Calculated properties

[DFT-PBEsol] In₃GaP₄ (space group Amm2, orthorhombic), tin substituting for indium (site 1 of 2), 8.33% Sn doping: lattice parameter a = 4.081 Å, unit-cell parameter b = 8.237 Å, cell parameter along the c axis = 11.51 Å, average distance from the dopant site to its 4 nearest neighbors = 2.542 Å, volume change per atom = 0.687 %
[DFT-PBEsol] HfTiO₄ (hafnium titanate) (space group Pmc2₁, orthorhombic): lattice parameter a = 3.850 Å, unit-cell parameter b = 9.294 Å, cell parameter along the c axis = 6.133 Å
[DFT-PBE] HfZr (space group R3̄m, rhombohedral), scandium substituting for hafnium, 25% Sc doping: lattice parameter a = 3.189 Å, cell parameter along the c axis = 15.64 Å, average distance from the dopant site to its 12 nearest neighbors = 3.191 Å, volume change per atom = 0.350 %
[DFT-PBEsol] W₄Ge₃Si₅ (space group Amm2, orthorhombic), molybdenum substituting for tungsten (next to 2 Ge and 8 Si), 25% Mo doping: lattice parameter a = 9.168 Å, unit-cell parameter b = 4.588 Å, cell parameter along the c axis = 7.967 Å, average distance from the dopant site to its 10 nearest neighbors = 2.641 Å, volume change per atom = -0.135 %
[DFT-PBEsol] Y₂GeSiO₇ (space group Cm, monoclinic): lattice parameter a = 6.915 Å, unit-cell parameter b = 9.044 Å, cell parameter along the c axis = 4.844 Å
[DFT-PBEsol] hexagonal tungsten mononitride (space group P6̄m2, hexagonal), oxygen substituting for nitrogen, biaxial ε∥ = +0.8% on (0001), 25% O: lattice parameter a = 2.866 Å, cell parameter along the c axis = 2.924 Å, average distance from the dopant site to its 6 nearest neighbors = 2.278 Å, volume change per atom = 1.986 %
[PBE+D3(BJ)] tetragonal iron monotelluride (space group P4/nmm, tetragonal): lattice parameter a = 3.603 Å, cell parameter along the c axis = 6.280 Å, density ρ = 7.474 g/cm³, mean nearest-neighbour distance = 2.558 Å, mean interlayer spacing ⟨d⟩ = 6.280 Å; vs lab value: a = 3.825, c = 6.291 Å (PbO structure), density 6.8 g/cm³ (tetragonal, 298 K)
[DFT-PBEsol] sinoite (disilicon dinitride oxide): lattice parameter a = 8.931 Å, unit-cell parameter b = 5.521 Å, cell parameter along the c axis = 4.868 Å; vs lab value: a = 8.871, b = 5.491, c = 4.85 Å (diffraction, on the paper's own axes)
[DFT-r2SCAN] CoNiSi2 (space group Pmc21), As substituting for Si (next to 4 Co, 2 Ni and 2 Si), 1 in 16: lattice parameter a = 3.185 Å, unit-cell parameter b = 5.737 Å, cell parameter along the c axis = 5.157 Å, average distance from the dopant site to its 8 nearest neighbors = 2.431 Å, volume change per atom = 0.824 %
[DFT-PBEsol] Cs₂AgYCl₆ (space group Fm3̄m, cubic), strontium substituting for yttrium, on 1 of 4 sublattice sites: lattice parameter a = 10.61 Å, average distance from the dopant site to its 6 nearest neighbors = 2.804 Å, volume change per atom = 1.089 %
[DFT-r2SCAN] coesite (SiO2) (space group C2/c): lattice parameter a = 7.149 Å, unit-cell parameter b = 12.40 Å, cell parameter along the c axis = 7.138 Å, conventional unit cell angle β = 119.5 °; vs lab value: a = 7.143, c = 12.36 Å (coesite, 296 K, monoclinic setting with gamma = 120 deg, X-ray diffraction, on the paper's own axes)
[DFT-PBEsol] Ag₃SnP₇ (space group P2₁/m, monoclinic): lattice parameter a = 6.326 Å, unit-cell parameter b = 11.00 Å, cell parameter along the c axis = 6.480 Å, density ρ = 5.115 g/cm³, mean nearest-neighbour distance = 2.303 Å, conventional unit cell angle β = 108.4 °; vs lab value: a = 6.36, b = 11.071, c = 6.518 Å (diffraction structure determination, on the paper's own axes)
[r2SCAN+D3(BJ)] WMo3S3Se5 (space group P3m1): lattice parameter a = 3.250 Å, cell parameter along the c axis = 25.54 Å
[DFT-PBE] Zr₂Au (space group I4/mmm, tetragonal), nickel substituting for gold, on 1 of 9 sublattice sites: lattice parameter a = 3.297 Å, cell parameter along the c axis = 11.63 Å, average distance from the dopant site to its 12 nearest neighbors = 3.085 Å, volume change per atom = -1.163 %
[PBE+D3(BJ)] gamma-GaSe (space group R3m), Hg substituting for Ga (site 2 of 2), 1 in 14: lattice parameter a = 3.815 Å, cell parameter along the c axis = 23.41 Å, average distance from the dopant site to its 4 nearest neighbors = 2.658 Å, volume change per atom = 0.080 %
[DFT-PBE] SrTiO₃ (strontium titanium oxide) (space group Imma, orthorhombic): lattice parameter a = 5.564 Å, unit-cell parameter b = 7.860 Å, cell parameter along the c axis = 5.575 Å
[DFT-r2SCAN] TaVN (space group P4/nmm, tetragonal): lattice parameter a = 3.052 Å, cell parameter along the c axis = 7.461 Å
[DFT-PBEsol] LiAu₂ (space group P3̄m1, trigonal), biaxially strained by +1.2% in the (0001) plane ({111} in cubic notation): lattice parameter a = 2.858 Å, cell parameter along the c axis = 6.792 Å
[DFT-PBE] NaCuO₂ (sodium cuprate(III)) (space group C2/m, monoclinic), fluorine substituting for oxygen, 16.7% F doping (remark: doubtful): lattice parameter a = 6.550 Å
[DFT-PBE] TlH, ultrathin sheet: lattice parameter a = 3.600 Å, out-of-plane distance between the outermost atoms = 2.982 Å, average distance from H to its 5 nearest neighbors = 2.569 Å
[DFT-PBE] HfSnO₄ (space group Pmn2₁, orthorhombic): lattice parameter a = 3.230 Å, unit-cell parameter b = 9.696 Å, cell parameter along the c axis = 4.852 Å
[DFT-PBE] Sn₂CdSeTe₂ (space group P2₁/m, monoclinic): lattice parameter a = 7.577 Å, unit-cell parameter b = 4.387 Å, cell parameter along the c axis = 10.69 Å, density ρ = 6.393 g/cm³, mean nearest-neighbour distance = 3.027 Å, conventional unit cell angle β = 90.10 °
[DFT-PBE] GaS (gallium(II) sulfide), iron substituting for gallium in a sheet, on 1 of 18 sublattice sites: lattice parameter a = 3.651 Å, out-of-plane distance between the outermost atoms = 4.678 Å, average distance from the dopant site to its 4 nearest neighbors = 2.346 Å, relative variation of the area per atom = 0.319 %
[DFT-r2SCAN] Zr₂TiN₃ (space group P2/m, monoclinic), niobium substituting for zirconium (site 2 of 3), 12.5% Nb doping: lattice parameter a = 5.472 Å, unit-cell parameter b = 3.164 Å, cell parameter along the c axis = 7.756 Å, average distance from the dopant site to its 6 nearest neighbors = 2.238 Å, volume change per atom = -1.094 %
[DFT-PBEsol] RhIrO₄ (space group Pmn2₁, orthorhombic), nitrogen substituting for oxygen (next to 3 Rh), 6.25% N doping: lattice parameter a = 3.121 Å, unit-cell parameter b = 8.957 Å, cell parameter along the c axis = 4.486 Å, average distance from the dopant site to its 3 nearest neighbors = 1.897 Å, volume change per atom = 0.161 %
[DFT-PBEsol] trigonal tellurium: lattice parameter a = 4.297 Å, cell parameter along the c axis = 5.950 Å, density ρ = 6.682 g/cm³, mean nearest-neighbour distance = 2.904 Å, shortest interatomic distance = 2.904 Å; vs lab value: a = 4.457, c = 5.929 Å (hexagonal (A8), 293 K), density 6.24 g/cm³ (hexagonal-rhombohedral, 293 K)
[rVV10] ZrSSe (space group P1, triclinic), aluminum substituting for zirconium (next to 3 S and 3 Se), on 1 of 12 sublattice sites: lattice parameter a = 6.495 Å, unit-cell parameter b = 7.074 Å, cell parameter along the c axis = 7.062 Å, average distance from the dopant site to its 6 nearest neighbors = 2.556 Å, volume change per atom = -1.364 %
[DFT-PBEsol] CuPt-ordered InAlP2 (space group R3m), Mg substituting for Al, 1 in 7: lattice parameter a = 4.013 Å, cell parameter along the c axis = 19.81 Å, average distance from the dopant site to its 4 nearest neighbors = 2.526 Å, volume change per atom = 0.934 %
[rev-vdW-DF2] PdPtSe₂S₂ (space group P1̄, triclinic): lattice parameter a = 5.602 Å, unit-cell parameter b = 5.707 Å, cell parameter along the c axis = 7.935 Å, density ρ = 6.860 g/cm³, mean nearest-neighbour distance = 2.308 Å, mean interlayer spacing ⟨d⟩ = 3.965 Å
[DFT-PBE] fcc elemental silver, gold at a substitutional site, 6.25% Au doping: lattice parameter a = 4.149 Å, average distance from the dopant site to its 12 nearest neighbors = 2.934 Å, volume change per atom = 0.026 %
[rev-vdW-DF2] Bi3TeSe2 (space group P3m1), Cl substituting for Se (site 1 of 4), 25% Cl: lattice parameter a = 4.405 Å, cell parameter along the c axis = 22.77 Å, average distance from the dopant site to its 3 nearest neighbors = 2.968 Å, volume change per atom = 1.381 %
[DFT-PBEsol] InGaAl₂N₄ (space group Pm, monoclinic), mercury substituting for gallium, on 1 of 4 sublattice sites: lattice parameter a = 5.285 Å, unit-cell parameter b = 3.239 Å, cell parameter along the c axis = 5.666 Å, average distance from the dopant site to its 4 nearest neighbors = 2.264 Å, volume change per atom = 2.443 %